When Nb3Ga2C in P4_132 is calculated with r2SCAN+D3(BJ), the formation enthalpy is -0.55 eV/atom.

When Nb2Tl5S4Cl9 in Immm is calculated with LDA, the calculated width of the largest electronic gap close to E_F is 1.503 eV and the calculated electronic gap between occupied and empty levels is 1.503 eV.

We ran r2SCAN on a (1 1 0)-oriented surface of VPd2Zn in P4/mmm (7.7 Å slab) and found that its surface energy per unit area is 1.78 J/m^2.

We ran LDA on Sr2Ni4SnSb3 in P-4m2 and found that its density of states within about 0.4 eV of the Fermi energy is 0.600 states/eV per atom.

When a Co atom occupying a Pd lattice site (Co(Pd)) (next to 3 Ni and 9 Pd) in Pd5Ni in R32 (substitution level 1/20) is calculated with r2SCAN, the density of states within about 0.4 eV of the Fermi energy is 1.103 states/eV per atom, the spin polarisation in the vicinity of the Fermi level is -44.81 %, the total magnetization of the cell is 12.05 Bohr magnetons and the maximum spin magnetic moment on a single atom is 2.361 Bohr magnetons.

When Sr2AlO4 in I4/mmm is calculated with PBEsol, the average volume per atom is 12.6 Å3/atom.

We ran r2SCAN+rVV10 on a Rh atom occupying a Co lattice site (Rh(Co)) in Mn2CoAl in F-43m (substitution level 1/8) and found that its total magnetization of the cell is 64 Bohr magnetons and its maximum spin magnetic moment on a single atom is 3.702 Bohr magnetons.

We ran r2SCAN on a (1 1 0)-oriented surface of Sc3TiIr4 in P4/mmm (10.9 Å slab) and found that its ⟨d_NN⟩ is 2.673 Å, its film thickness (nucleus to nucleus) is 9.174 Å and its shortest interatomic contact is 2.498 Å.

We ran r2SCAN on the (110) surface of Sc2AgGa in P4/mmm (7.0 Å film) and found that its density of states within about 0.2 eV of the Fermi energy is 0.980 states/eV per atom.

We ran PBEsol on Ti2Nb5Mo in I4/mmm and found that its density of states within about 0.4 eV of the Fermi energy is 1.444 states/eV per atom, its elastic stiffness constant C11 is 203.3 GPa, its elastic stiffness constant C12 is 178.1 GPa, its elastic stiffness constant C13 is 132.1 GPa, its elastic stiffness constant C33 is 220.1 GPa and its elastic stiffness constant C44 is -13.74 GPa.

When a neutral Si vacancy (next to 6 Si, 2 Ti, 2 V and 2 Zr) in ZrTiV2Si8 in P1 (36-atom cell) is calculated with HSE06, the density of states within about 0.4 eV of the Fermi energy is 0.294 states/eV per atom.

We ran r2SCAN on Fe3CoPd2Ni6 in Pm and found that its unit-cell parameter a is 5.118 Å, its b is 3.568 Å and its unit-cell edge length c is 8.066 Å.

We ran HSE06 on a (110) surface slab of TiV2Mo (thickness ≈ 9 Å) and found that its workfunction is 4.66 eV.

When TiNb2WCo2 in I4mm is calculated with SevenNet-0 (machine-learned potential), the average volume per atom is 15.1 Å3/atom.

We ran HSEsol on a (0 0 1)-oriented surface of PtAu4Ag4 in I4/mmm (8.2 Å slab) (remark: doubtful: it includes the strain energy of another functional's geometry) and found that its surface energy per unit area is 1.21 J/m^2.

When a (1 1 0)-oriented surface of Zr3Fe2Ir in P4/mmm (6.8 Å slab) is calculated with r2SCAN, the ⟨d_NN⟩ is 2.735 Å, the film thickness (nucleus to nucleus) is 4.774 Å and the shortest interatomic contact is 2.670 Å.

When a (11-20)-oriented surface of NbAuAl in P-6m2 (6.6 Å slab) is calculated with HSE06, the density of states within about 0.2 eV of the Fermi energy is 0.551 states/eV per atom.

When a neutral Ga vacancy (site 3 of 3) in Ga2AlN3 in P-4m2 (48-atom cell, from the pure elements) is calculated with PBEsol, the formation enthalpy is 7.56 eV.

We ran PBEsol on a (1 1 0)-oriented surface of TiNb2CN2 in I4/mmm (8.7 Å slab) and found that its workfunction is 3.26 eV.

We ran HISS on a (1 0 0)-oriented surface of WTaAs3 in C2/m (11.0 Å slab) and found that its workfunction is 5.05 eV.

We ran r2SCAN on the (11-20) surface of La2NiTiO6 in R-3 (5.6 Å film) (remark: not the ground state) and found that its E_vac − E_VBM is 5.11 eV.

We ran r2SCAN on Al8As7Sb in Cm and found that its unit-cell parameter a is 13.46 Å, its b is 4.061 Å and its unit-cell edge length c is 14.06 Å.

When CsAu2P in Cmcm is calculated with MACE-MPA-0+D3(BJ) (machine-learned potential), the formation enthalpy is -0.33 eV/atom.

We ran PBEsol on Y6Zn3Si2Ge in C2/m and found that its K_0 is 75 GPa.

When a (1 1 0)-oriented surface of Ti2MoAu in P4/mmm (4.5 Å slab) is calculated with mBEEF, the density of states within about 0.2 eV of the Fermi energy is 0.846 states/eV per atom.

We ran r2SCAN+D4+SOC on a (0 0 1)-oriented surface of MgZnTe2 in Pnma (11.5 Å slab) (remark: doubtful: it includes the strain energy of another functional's geometry) and found that its surface energy per unit area is 0.38 J/m^2.

When the (001) surface of BaCuSe2 in P4/nmm (9.4 Å film) is calculated with rev-vdW-DF2, the density of states within about 0.2 eV of the Fermi energy is 0.515 states/eV per atom.

When monoclinic Y2O3 in C2/m is calculated with PBEsol, the unit-cell parameter a is 13.83 Å, the b is 3.471 Å and the unit-cell edge length c is 8.558 Å. As measured, Y2O3 (C2/m) has a = 13.892, b = 3.494, c = 8.614 Å (synchrotron powder XRD, on the paper's own axes).

When a 2D slab of BiSb3S2Te4 in Pm (number of layers: 1) is calculated with PET-OMat-S+D3(BJ) (machine-learned potential), the energy of cleavage is 0.36 J/m^2.

When Eu substituting for Ba in 2H-BaNiO3 in P63/mmc (1 in 6) is calculated with PBEsol, the unit-cell parameter a is 5.524 Å, the unit-cell edge length c is 4.808 Å and the lattice volume change on a per-atom basis is -1.563 %.

We ran r2SCAN on Ni substituting for Ag in Mg4Pt2Ag in R-3m (1 in 4) and found that its substitutional energy is 0.43 eV.

We ran RS-DDH on Te substituting for V in CaV2O6 in C2/m (25% Te) and found that its calculated width of the largest electronic gap close to E_F is 2.581 eV, its calculated electronic gap between occupied and empty levels is 1.873 eV, its total magnetization of the cell is 1 Bohr magnetons and its maximum spin magnetic moment on a single atom is 0.213 Bohr magnetons.